Simulation summary

Compound  Space group  System  experiment  Theory  Remark  Bulk modulus [GPa]
monoclinic PtNi3SiGe3  Pm, #6  -  -  MACE-MPA-0 (machine-learned potential)  -  139
trigonal magnesium silicon nitride  P3m1, #156  cell parameters taken from MgGeN2  unstrained MgSiN2 (Pna21): bulk modulus = 184 GPa (powder)  DFT (PBEsol)  -  99
cubic RuSi2  Fm-3m, #225  cell parameters taken from CoSi2  -  PET-OMAD-S (machine-learned potential)  -  376
tetragonal GeSi3  P-4m2, #115  -  -  DFT (PBEsol)  -  88
trigonal RuMoN2  P-3m1, #164  -  -  revPBE  -  318
tetragonal PZT 50/50  P4/mmm, #123  -  PbZr0.5Ti0.5O3 (alloy): bulk modulus = 76 GPa (ceramic, sample possibly porous)  DFT (r2SCAN)  -  181
trigonal InAl2Bi3  P3m1, #156  -  -  DFT (r2SCAN)  -  41
fcc tin  -  -  Sn (I41/amd): bulk modulus = 53 GPa  DFT (r2SCAN)  doubtful: the differences between the cells may be largely numerical noise or rounding  52
cubic Sr2ZrPbO6  Fm-3m, #225  -  -  MACE-MPA-0 (machine-learned potential)  -  138
orthorhombic Ni3Cu3Sn2  Pmm2, #25  -  -  SevenNet-0 (machine-learned potential)  -  141
cubic niobium mononitride  -  -  bulk modulus = 319 GPa (on a polycrystal)  AM05  -  334
rhombohedral HfNbGe2  R-3m, #166  -  -  PET-OMat-S (machine-learned potential)  -  132